Calculated properties

tetragonal Hf2Ge in I4/mcm, no. 140
functional: r2SCAN+D3(BJ)-ATM
DOS near EF (about ±0.2 eV): 0.348 states/eV per atom
free-carrier plasma energy averaged over all directions: 3.847 eV
basal-plane Drude plasma energy ħω_p: 2.946 eV
Drude ħω_p (c-axis component): 5.199 eV
directionally averaged resistivity–mean free path product: 18.54 10⁻¹⁶ Ω m²
bulk resistivity × MFP, basal plane: 28.85 10⁻¹⁶ Ω m²

Heusler MgNi2In in Fm-3m, no. 225
functional: GGA-PBEsol
DOS near EF (about ±0.2 eV): 0.591 states/eV per atom
average vF: 5.769 10⁵ m/s
GH: 43.54 GPa
Young's modulus (Voigt–Reuss–Hill average): 116.7 GPa
elastic tensor component C11: 140.8 GPa
elastic tensor component C12: 112.5 GPa

trigonal Hf2ZrC3 in P-3m1, no. 164
functional: r²SCAN
DOS near EF (about ±0.2 eV): 0.123 states/eV per atom
free-carrier plasma energy averaged over all directions: 3.536 eV
basal-plane Drude plasma energy ħω_p: 3.551 eV
Drude ħω_p (c-axis component): 3.504 eV
directionally averaged resistivity–mean free path product: 29.04 10⁻¹⁶ Ω m²
bulk resistivity × MFP, basal plane: 28.84 10⁻¹⁶ Ω m²

fcc rhenium
functional: rVV10
DOS near EF (about ±0.2 eV): 0.883 states/eV per atom
average vF: 7.029 10⁵ m/s
GH: 178.1 GPa
Young's modulus (Voigt–Reuss–Hill average): 456.8 GPa
elastic tensor component C11: 529.1 GPa
elastic tensor component C12: 260.7 GPa
measured: Re (P63/mmc): shear modulus 180 GPa (polycrystal); Re (hcp, P63/mmc): Young's modulus 470 GPa (298 K)

AgAl4 in I4/mmm
functional: PBE+rVV10L
DOS near EF (about ±0.2 eV): 0.339 states/eV per atom

fluorite-type PtGa2 in Fm-3m, no. 225, P = 4 GPa
functional: GGA-PBEsol
DOS near EF (about ±0.2 eV): 0.362 states/eV per atom
average vF: 11.02 10⁵ m/s
free-carrier plasma energy averaged over all directions: 8.426 eV
directionally averaged resistivity–mean free path product: 7.946 10⁻¹⁶ Ω m²

cubic cadmium monoxide in Fm-3m, no. 225, +2.4% uniaxial deformation along [111]
functional: SCAN
DOS near EF (about ±0.2 eV): 0.016 states/eV per atom

hexagonal close-packed titanium, under biaxial strain of -1.5% in the (0001) plane
functional: r²SCAN
DOS near EF (about ±0.2 eV): 0.889 states/eV per atom
average vF: 3.121 10⁵ m/s
free-carrier plasma energy averaged over all directions: 3.849 eV
basal-plane Drude plasma energy ħω_p: 3.741 eV
Drude ħω_p (c-axis component): 4.057 eV
directionally averaged resistivity–mean free path product: 12.30 10⁻¹⁶ Ω m²
measured: unstrained Ti (P63/mmc): plasma energy 2.52 eV (Drude fit by eye to infrared optical constants)

hexagonal NbMoSiC in P-6m2, no. 187, fixed NbMoAlC cell
functional: GGA-PBE
DOS near EF (about ±0.2 eV): 0.754 states/eV per atom

α-diplatinum silicide
functional: r²SCAN
DOS near EF (about ±0.2 eV): 0.236 states/eV per atom
average vF: 11.14 10⁵ m/s
free-carrier plasma energy averaged over all directions: 7.410 eV
basal-plane Drude plasma energy ħω_p: 6.208 eV
Drude ħω_p (c-axis component): 9.362 eV
directionally averaged resistivity–mean free path product: 10.83 10⁻¹⁶ Ω m²

trigonal TaNbSi in P3m1, no. 156
functional: GGA-PBE
DOS near EF (about ±0.2 eV): 0.494 states/eV per atom
average vF: 4.966 10⁵ m/s

cubic metallic silver in Fm-3m, no. 225, +4.5% shear deformation between [001] and [110]
functional: PBE+SOC
DOS near EF (about ±0.2 eV): 0.265 states/eV per atom
average vF: 14.20 10⁵ m/s
shear stress σs: 1.732 GPa

trigonal TiTaC in P3m1, no. 156, fixed TiWC cell
functional: r²SCAN
DOS near EF (about ±0.2 eV): 0.791 states/eV per atom
average vF: 3.170 10⁵ m/s
free-carrier plasma energy averaged over all directions: 4.646 eV
basal-plane Drude plasma energy ħω_p: 4.676 eV
Drude ħω_p (c-axis component): 4.583 eV
directionally averaged resistivity–mean free path product: 8.220 10⁻¹⁶ Ω m²

cubic Sc3ZnC in Pm-3m, no. 221
functional: GGA-PBEsol
DOS near EF (about ±0.2 eV): 1.447 states/eV per atom
GH: 50.95 GPa
Young's modulus (Voigt–Reuss–Hill average): 130.5 GPa
elastic tensor component C11: 149.7 GPa
elastic tensor component C12: 74.29 GPa
elastic tensor component C44: 62.36 GPa

cubic LiNi2Si in Fm-3m, no. 225
functional: LDA (VWN)
DOS near EF (about ±0.2 eV): 0.569 states/eV per atom
average vF: 5.218 10⁵ m/s

Hf2ZrTiN4 in I4/mmm
functional: GGA-PBEsol
DOS near EF (about ±0.2 eV): 0.356 states/eV per atom
GH: 169.7 GPa
Young's modulus (Voigt–Reuss–Hill average): 423.7 GPa
elastic tensor component C11: 610.7 GPa
elastic tensor component C12: 116.6 GPa
elastic tensor component C13: 114.8 GPa

rocksalt titanium(IV) carbide, P = 9 GPa
functional: AM05
DOS near EF (about ±0.2 eV): 0.148 states/eV per atom
free-carrier plasma energy averaged over all directions: 3.601 eV
directionally averaged resistivity–mean free path product: 23.43 10⁻¹⁶ Ω m²

tetragonal Pt5AlP in P4/mmm, no. 123, fixed Pt5InP cell
functional: r²SCAN
DOS near EF (about ±0.2 eV): 0.162 states/eV per atom

CaF2-type platinum dialuminide, under biaxial strain of +3% in the (110) plane
functional: r²SCAN
DOS near EF (about ±0.2 eV): 0.383 states/eV per atom
average vF: 10.08 10⁵ m/s
mean biaxial stress (tension positive): 4.022 GPa

tetragonal TaCoNiAl in P4mm, no. 99, fixed TaRuNiAl cell
functional: DFT-LDA
DOS near EF (about ±0.2 eV): 1.100 states/eV per atom
average vF: 2.861 10⁵ m/s
highest spin magnetic moment among all atomic sites: 0.000 Bohr magnetons

hcp Li in P63/mmc, +1.5% uniaxial strain along [0001]
functional: GGA-PBEsol
DOS near EF (about ±0.2 eV): 0.491 states/eV per atom
average vF: 7.733 10⁵ m/s
free-carrier plasma energy averaged over all directions: 6.516 eV
basal-plane Drude plasma energy ħω_p: 6.560 eV
Drude ħω_p (c-axis component): 6.427 eV
directionally averaged resistivity–mean free path product: 9.621 10⁻¹⁶ Ω m²
measured: unstrained Li (Im-3m): plasma energy 6.4 eV (by fitting optical data), plasma energy 6.4 eV (Drude fit to optical data)

trigonal Al3N2As in P3m1, no. 156, fixed Al3N2P cell
functional: GGA-PBE
DOS near EF (about ±0.2 eV): 0.183 states/eV per atom

In2PSb in P3m1
functional: rSCAN
DOS near EF (about ±0.2 eV): 0.029 states/eV per atom

hexagonal rhenium diboride in P63/mmc, no. 194, -1% uniaxial deformation along [0001]
functional: GGA-PBEsol
DOS near EF (about ±0.2 eV): 0.204 states/eV per atom
free-carrier plasma energy averaged over all directions: 6.128 eV
basal-plane Drude plasma energy ħω_p: 4.612 eV
Drude ħω_p (c-axis component): 8.372 eV
directionally averaged resistivity–mean free path product: 10.92 10⁻¹⁶ Ω m²
bulk resistivity × MFP, basal plane: 17.14 10⁻¹⁶ Ω m²